Calculated properties

MgCdHg3Te5 in Imm2
functional: rev-vdW-DF2
remark: doubtful: it includes the strain energy of another functional's geometry
enthalpy of formation: -0.28 eV per atom

orthorhombic Mg$_{2}$ZnO$_{3}$ in Pmmm, No. 47, at 1.5 gigapascals
functional: HSE06@PBE
calculated E$_{gap}$: 4.37 eV

Hf$_{3}$Se$_{5}$Te, freestanding sheet, ε = +1.6% along the shortest lattice translation, zero transverse strain
functional: PET-OMAD-S (machine-learned potential)
E$_{strain}$: 1.784 meV per atom
in-plane uniaxial stress (+ tensile, − compressive): 0.890 N/m

cubic Si$_{5}$C$_{3}$ in P$\bar{4}$3m, No. 215, at the lattice parameters of Ge$_{5}$C$_{3}$
functional: DFT-PBEsol
remark: without LO-TO splitting
top zone-centre optical mode: 584 cm⁻¹

hexagonal TiVMo$_{2}$N$_{4}$ in P$\bar{6}$m2, No. 187, applied [11$\bar{2}$0]–[0001] shear of +2.25%
functional: PET-MAD-S 1.6 (machine-learned potential)
E$_{strain}$: 2.706 meV per atom
shearing stress: 4.036 GPa

orthorhombic RhIrO$_{4}$ in Cmmm, No. 65, uniaxially strained by +1.6% along [001], zero transverse strain
functional: DFT-PBEsol
remark: doubtful
E$_{strain}$: 5.025 meV per atom

rhombohedral Ga$_{5}$PAs$_{4}$ in R3m, No. 160
functional: DFT-PBEsol
electron effective mass: 0.04 m₀

trigonal InAlNSb in P3m1, No. 156
functional: revTPSS
remark: doubtful
Fermi velocity averaged over the Fermi surface: 4.200 10⁵ m/s

h-BN, (0001) in-plane biaxial strain of -3%
functional: PBE+rVV10L
calculated E$_{gap}$: 3.96 eV
observed: unstrained BN (hexagonal, P63/mmc): band gap = 6.4 eV (approximate)

Pt2BeGa in Fm-3m
functional: DFT-PBE
cell volume per atom: 13.6 Å3/atom

rhombohedral Mn$_{2}$STe in R$\bar{3}$m, No. 166, uniaxial [0001] strain of +2.4%
functional: DFT-PBEsol
cell volume per atom: 18.2 Å3/atom

monoclinic Mg$_{2}$Zn$_{5}$O$_{7}$ in Cm, No. 8, (001) in-plane biaxial strain of +2.4%
functional: rigid-ion Morse (force field)
E$_{strain}$: 9.387 meV per atom
mean in-plane normal stress in the tension-positive convention: 5.332 GPa

tetragonal PbPt$_{2}$S$_{2}$Te in P$\bar{4}$m2, No. 115, (100) in-plane biaxial strain of -0.8%
functional: PET-OMAD-S (machine-learned potential)
cell volume per atom: 23.7 Å3/atom

GaN
functional: DFT (LDA)
static relative permittivity: 10.0
observed: static permittivity = 9 (hexagonal, 298 K)

cubic NaI in Fm$\bar{3}$m, No. 225
functional: HSE06@PBE
calculated E$_{gap}$: 4.65 eV
observed: band gap = 5.9 eV (at an uncertain temperature)

orthorhombic ZrGeO$_{4}$ in Cmmm, No. 65
functional: MACE-MPA-0 (machine-learned potential)
B$_{0}$: 196 GPa
observed: ZrGeO4 (I41/a): bulk modulus = 238 GPa

rhombohedral NaBa$_{3}$BiO$_{6}$ in R$\bar{3}$c, No. 167, uniaxial [1$\bar{1}$00] strain of -1%
functional: MACE-MPA-0 (machine-learned potential)
cell volume per atom: 18.0 Å3/atom

orthorhombic CuGaSTe in I2$_{1}$2$_{1}$2$_{1}$, No. 24
functional: DFT (r2SCAN)
calculated lowest direct bandgap: 0.535 eV

orthorhombic IrCoAl$_{4}$ in Cmmm, No. 65, uniaxial [100] strain of +1.5%
functional: DFT (r2SCAN)
density of states N(E) averaged over approximately E$_{F}$ ± 0.2 eV: 0.352 states/eV per atom

hexagonal VReIr$_{6}$ in P$\bar{6}$m2, No. 187, (10$\bar{1}$0) in-plane biaxial strain of +1.5%
functional: DFT-PBE
unit cell dimension c: 4.443 angstrom
mass per unit volume: 19.77 g/cc
mean nearest-neighbour (NN) spacing: 2.723 angstrom
shortest bond length from V to its first coordination sphere: 2.722 angstrom
longest center-to-vertex distance in the V coordination polyhedron: 2.788 angstrom
lattice strain Δd/d$_{0}$ of the (10$\bar{1}$0) planes: -0.933 %

orthorhombic Sn$_{3}$S$_{2}$Se in Immm, No. 71, (100) in-plane biaxial strain of -3%
functional: mBJ
calculated E$_{gap}$: 0.00 eV

LiCoTaO4 in P4322
functional: DFT (r2SCAN)
maximum local spin moment: 2.650 μB

orthorhombic Sn$_{2}$GeSi in Pmm2, No. 25
functional: SevenNet-0 (machine-learned potential)
remark: doubtful: it relaxed to a cell whose proportions differ from the given one's by over 8%
Voigt–Reuss–Hill shear modulus: 13.20 GPa
Young's modulus E in the Hill approximation: 36.25 GPa

HfTiS$_{2}$Se$_{2}$, freestanding sheet, biaxial in-plane strain ε = -1.6%
functional: revTPSS
remark: doubtful: the gap is so narrow that the bands may be crossed or inverted
calculated lowest direct bandgap: 0.041 eV

TiSSe, sheet
functional: DFT-PBE
density of states N(E) averaged over approximately E$_{F}$ ± 0.2 eV: 0.233 states/eV per atom

orthorhombic MnFeNi$_{2}$ in Pmmm, No. 47
functional: DFT-PBEsol
remark: not the ground state
enthalpy of formation: 0.01 eV per atom

GeSiC2 in P-4m2
functional: GLLB-SC
electron effective mass: 0.31 m₀

zinc-blende CdSe in F-43m, +1% biaxial strain in the (001) plane
functional: MACE-MPA-0 (machine-learned potential)
lowest q = 0 optical phonon frequency ν$_{opt}$ (minus sign if imaginary): 142.9 cm⁻¹

monoclinic Bi$_{4}$O$_{3}$S$_{3}$ in C2, No. 5
functional: PBE+D3(BJ)
enthalpy of formation: -0.78 eV per atom

tetragonal MnCoPt$_{3}$Ni$_{3}$ in P$\bar{4}$m2, No. 115, (001) in-plane biaxial strain of -0.75%
functional: DFT (LDA)
unit cell dimension a: 3.593 angstrom
unit cell dimension c: 7.427 angstrom
mass per unit volume: 15.15 g/cc
mean nearest-neighbour (NN) spacing: 2.535 angstrom
shortest bond length from Co to its first coordination sphere: 2.541 angstrom
longest center-to-vertex distance in the Co coordination polyhedron: 2.641 angstrom

Ag
functional: DFT-PBEsol
c$_{44}$: 53.32 GPa
temperature of fusion (T$_{fus}$): 1193 K
Poisson's ratio ν$_{H}$ in the Hill approximation: 0.367
polycrystalline longitudinal sound velocity: 3.922 km/s
transverse acoustic velocity v$_{T}$ in polycrystalline form: 1.800 km/s
Debye temperature derived from elastic moduli: 236.6 K
observed: C44 = 46 GPa (single crystal, 300 K), melting point = 961 °C (>99% pure), Poisson's ratio = 0.367 (isotropic), longitudinal speed of sound = 3.686 km/s (298 K), transverse speed of sound = 1600 m/s, Debye temperature = 215 K (representative value)

orthorhombic Ta$_{2}$Nb$_{2}$C$_{2}$TeS in Pmm2, No. 25, uniaxial [010] strain of +1%
functional: DFT-PBE
longest center-to-vertex distance in the C coordination polyhedron: 2.382 angstrom
strain averaged over the two transverse directions: -0.328 %